{"compound": "Ca2ZnNSb", "space_group": "P21/m, #11", "system": "-1% biaxial strain parallel to (100)", "method": "SCAN0", "calculated band gap [eV]": 1.6}
{"compound": "C6HI2N3O6", "space_group": "C2, #5", "method": "HSE06+D3", "calculated band gap [eV]": 3.1}
{"compound": "GeFBr", "space_group": "P21/m", "method": "HSE06", "calculated band gap [eV]": 3.2}
{"compound": "Ti5MoRh4", "space_group": "P4/mmm", "method": "GGA-PBEsol", "calculated band gap [eV]": 0.0}
{"compound": "BaSnCl4", "space_group": "P4/mmm", "method": "r²SCANh", "calculated band gap [eV]": 3.5}
{"compound": "Ni8Zn", "space_group": "I4/mmm", "system": "+2% uniaxial strain along [110]", "method": "HSE06", "calculated band gap [eV]": 0.0}
{"compound": "LiCd2GaTe4", "space_group": "I-4, #82", "method": "GGA-PBEsol", "calculated band gap [eV]": 1.0}
{"compound": "Ti2Ag5", "space_group": "I4/mmm", "system": "-1.5% uniaxial strain along [100]", "method": "r²SCAN", "calculated band gap [eV]": 0.0}
{"compound": "GeSnO2Br2", "space_group": "P4mm, #99", "method": "rev-vdW-DF2", "calculated band gap [eV]": 0.0}
{"compound": "beta-Si3N4", "space_group": "P63/m, #176", "system": "-2.4% [0001] uniaxial strain", "experiment": "unstrained Si3N4 (amorphous): band gap 5.0 eV (stoichiometric)", "method": "r²SCAN+rVV10", "calculated band gap [eV]": 5.1}
{"compound": "RbKNaP", "space_group": "P63mc, #186", "method": "HSE06", "calculated band gap [eV]": 0.9}
{"compound": "HfTaNbWSi2", "space_group": "Cm", "method": "SCAN+rVV10", "calculated band gap [eV]": 0.0}
{"compound": "Au5ScS4", "space_group": "P-1", "system": "on the lattice of Au5AsS4", "method": "HSE06", "calculated band gap [eV]": 0.6}
{"compound": "In2Al2BP5", "space_group": "Cm", "system": "-1.2% biaxial strain in the (010) plane", "method": "r²SCAN", "calculated band gap [eV]": 0.9}
{"compound": "LaIn2BiTe4", "space_group": "P2/m, #10", "method": "GGA-PBEsol", "calculated band gap [eV]": 0.0}
{"compound": "PbMg2Se2Te", "space_group": "Immm", "system": "+0.75% uniaxial strain along [001]", "method": "r²SCAN", "calculated band gap [eV]": 1.0}
{"compound": "Pb4CdS4Te", "space_group": "I4/m, #87", "system": "uniaxial [100] strain of +1%, laterally clamped", "method": "r²SCAN", "calculated band gap [eV]": 0.9}
{"compound": "La2Al4Si4ON", "space_group": "P4/mmm, #123", "method": "GGA-PBEsol", "calculated band gap [eV]": 0.0}
{"compound": "BaSbAs2", "space_group": "C2/m, #12", "system": "strained +2.25% in shear between [010] and [100]", "method": "HSE06", "calculated band gap [eV]": 0.0}
{"compound": "BaSr3O3", "space_group": "Imm2", "system": "+1% biaxial strain in the (001) plane", "method": "GGA-PBEsol", "calculated band gap [eV]": 0.2}
{"compound": "BiVCl6", "space_group": "R-3, #148", "system": "+1% [0001] uniaxial strain", "method": "HSEsol", "calculated band gap [eV]": 2.4}
{"compound": "YCuO3", "space_group": "R-3c, #167", "system": "+1.6% biaxial strain parallel to (0001)", "method": "GGA-PBEsol", "calculated band gap [eV]": 0.0}
{"compound": "cubic antiperovskite Ca3GeO", "space_group": "Pm-3m", "system": "+3% biaxial strain in the (001) plane", "experiment": "Ca3GeO (Imma): optical gap 0.8 eV (from a Tauc plot for a direct gap, at room temperature, by diffuse reflectance, on a pressed powder)", "method": "mTASK", "calculated band gap [eV]": 0.7}
{"compound": "C6H10Cl4N4Pt", "space_group": "P-1, #2", "method": "r²SCAN+D3(BJ)", "calculated band gap [eV]": 2.6}